Computed values

We ran r2SCAN on monoclinic Fe13Ge2 (space group C2/m) and found that its formation energy is -0.06 eV/atom. When Ca2Zr3O8 (space group C2/m) is calculated with SCAN, the formation energy is -3.60 eV/atom. We ran r2SCAN on orthorhombic Ca4Cu3Al (space group Pmm2) and found that its formation energy is -0.12 eV/atom. When orthorhombic Mg2TeO5 (space group Cmcm) is calculated with r2SCAN+rVV10, the formation energy is -2.13 eV/atom. When tetragonal LaMg12 (space group I4/mmm) is calculated with r2SCAN, the formation energy is -0.07 eV/atom. We ran r2SCAN on monoclinic CaDy2Te4 (space group C2/m) and found that its formation energy is -1.76 eV/atom. When orthorhombic TmRh4Ge2 (space group Pnma) is calculated with r2SCAN, the formation energy is -0.83 eV/atom. We ran r2SCAN on tetragonal HfNi15Sn4 (space group P4/mmm) and found that its formation energy is -0.20 eV/atom. We ran r2SCAN+rVV10 on orthorhombic NdSmTe3 (space group Pnma) and found that its formation energy is -1.74 eV/atom. We ran r2SCANh on orthorhombic CdAsP (space group I212121) and found that its formation energy is -0.16 eV/atom. We ran HSEsol on tetragonal CuMg2GaS4 (space group I-42m) and found that its formation energy is -1.14 eV/atom. We ran r2SCAN on cubic Sc12Co6Al (space group Im-3) and found that its formation energy is -0.19 eV/atom. We ran r2SCAN+rVV10 on rhombohedral Cs6SeI4 (space group R-3c) and found that its formation energy is -1.61 eV/atom. When monoclinic K3Zn2O4 (space group C2/c) is calculated with r2SCAN, the formation energy is -1.41 eV/atom. Experiment gives BiCuTe2 (phase not stated) a formation enthalpy of -61.3 kJ/mol (298 K, EMF). When BiCuTe2 (space group Pnma) is calculated with r2SCAN, the formation energy is -0.16 eV/atom. When tetragonal Ni2PtSi (space group P4/mbm) is calculated with r2SCAN, the formation energy is -0.48 eV/atom. When K2AsP2 (space group Fddd) is calculated with optB86b-vdW, the formation energy is -0.46 eV/atom. We ran r2SCAN on trigonal Hf2N (space group P-3m1) and found that its formation energy is -1.39 eV/atom. We ran r2SCAN on triclinic Ba8ScRh7F40 (space group P-1) and found that its formation energy is -3.01 eV/atom. We ran HSE06 on cubic Gd3Ga5O12 (space group Ia-3d) and found that its formation energy is -2.62 eV/atom. We ran optB86b-vdW on 1T'-TaTe2 and found that its formation energy is -0.35 eV/atom. When monoclinic CaBiO2Cl (space group P21/m) is calculated with r2SCAN+rVV10, the formation energy is -2.29 eV/atom. When triclinic ordered Ag2InBSe0.125S3.875 (space group P1) is calculated with r2SCAN, the formation energy is -0.45 eV/atom. We ran r2SCAN on Pt4Cu5 (space group I4/mmm) and found that its formation energy is -0.14 eV/atom. When Pm2SCl2 (space group R-3m) is calculated with rev-vdW-DF2, the formation energy is -2.23 eV/atom. Measurements on RbTaCl6 (phase not stated) find a formation enthalpy of -1.767 eV/atom (single crystal, 298 K). We ran r2SCAN+rVV10 on rhombohedral RbTaCl6 (space group R-3) and found that its formation energy is -1.89 eV/atom. We ran r2SCAN on rhombohedral Ti2In2N (space group R-3m) and found that its formation energy is -0.89 eV/atom. We ran r2SCAN on V2RuGe (space group Ama2) and found that its formation energy is -0.44 eV/atom. When cubic Mg31GaGe16 (space group I-43m) is calculated with B3LYP, the formation energy is -0.38 eV/atom. In experiments on V5Si3 (I4/mcm), the formation enthalpy is -472 kJ/mol (powder, calorimetry). We ran r2SCAN on tetragonal V5Si3 and found that its formation energy is -0.62 eV/atom. When orthorhombic MgPd2Si (space group Cmcm) is calculated with r2SCAN, the formation energy is -0.69 eV/atom. We ran PBEsol on monoclinic Zr3NbC4 (space group C2/m) and found that its formation energy is -0.86 eV/atom.